Computed values

* YLuV2O8 (I-4m2): DFT-PBEsol transverse elastic wave velocity in the polycrystal 3.158 km s⁻¹, elastic Debye temperature θD 449.6 K
* cristobalite-type BAsO4 (I-4), +1% biaxial strain in the (001) plane: DFT-PBEsol transverse elastic wave velocity in the polycrystal 3.394 km s⁻¹, elastic Debye temperature θD 489.9 K
* ordered MgTe0.25Se0.75 (Cm): PET-OMAD-S (machine-learned potential) transverse elastic wave velocity in the polycrystal 1.909 km s⁻¹, elastic Debye temperature θD 211.4 K
* NaLiS (F-43m): PET-OMAD-S (machine-learned potential) transverse elastic wave velocity in the polycrystal 2.556 km s⁻¹, elastic Debye temperature θD 319.7 K
* ordered Ta0.5Nb0.5 (Pm-3m): PET-OMAD-S (machine-learned potential) transverse elastic wave velocity in the polycrystal 1.249 km s⁻¹, elastic Debye temperature θD 162.6 K [observed: Ta0.5Nb0.5 (alloy, Im-3m): Debye temperature = 261 K]
* ordered Cs0.5Rb0.5Br (P4/mmm): PET-OMAD-S (machine-learned potential) transverse elastic wave velocity in the polycrystal 1.296 km s⁻¹, elastic Debye temperature θD 122.2 K
* Cu2AlGaSe4 (I-4): PET-OMAD-S (machine-learned potential) transverse elastic wave velocity in the polycrystal 2.267 km s⁻¹, elastic Debye temperature θD 272.5 K
* germanium dioxide (GeO2) (I4_1/amd): DFT-PBEsol transverse elastic wave velocity in the polycrystal 4.039 km s⁻¹, elastic Debye temperature θD 612.0 K [observed: GeO2 (rutile, P42/mnm): transverse speed of sound = 4.9 km/s (298 K), Debye temperature = 773.3 K (293 K, from elastic constants, Hill average of single-crystal elastic constants, ultrasonic pulse)]
* Rh3Pt (Pm-3m): PET-OMAD-S (machine-learned potential) transverse elastic wave velocity in the polycrystal 3.256 km s⁻¹, elastic Debye temperature θD 449.5 K
* ScTiRu2 (P4/mmm): DFT-PBEsol transverse elastic wave velocity in the polycrystal 3.320 km s⁻¹, elastic Debye temperature θD 448.4 K
* YMg2B6 (R-3m): PET-OMAD-S (machine-learned potential) transverse elastic wave velocity in the polycrystal 5.924 km s⁻¹, elastic Debye temperature θD 889.9 K
* alpha-germanium telluride, +0.8% biaxial strain in the (0001) plane: DFT-PBEsol transverse elastic wave velocity in the polycrystal 2.198 km s⁻¹, elastic Debye temperature θD 242.8 K [observed: unstrained GeTe (R3m): transverse speed of sound = 1.74 km/s (polycrystal, 300 K, resonant ultrasound), Debye temperature = 166 K (calorimetric, low-temperature limit)]
* Zr2NbB6 (R-3m): PET-OMAD-S (machine-learned potential) transverse elastic wave velocity in the polycrystal 5.553 km s⁻¹, elastic Debye temperature θD 851.9 K
* GaBAs2 (P-4m2), -2.4% uniaxial strain along [110]: DFT-PBEsol transverse elastic wave velocity in the polycrystal 3.532 km s⁻¹, elastic Debye temperature θD 446.9 K
* ordered YAs0.25P0.75 (Pm-3m): DFT (LDA) transverse elastic wave velocity in the polycrystal 3.576 km s⁻¹, elastic Debye temperature θD 421.4 K
* NiAs-type magnesium selenide (P6_3/mmc): DFT-PBEsol transverse elastic wave velocity in the polycrystal 2.889 km s⁻¹, elastic Debye temperature θD 350.8 K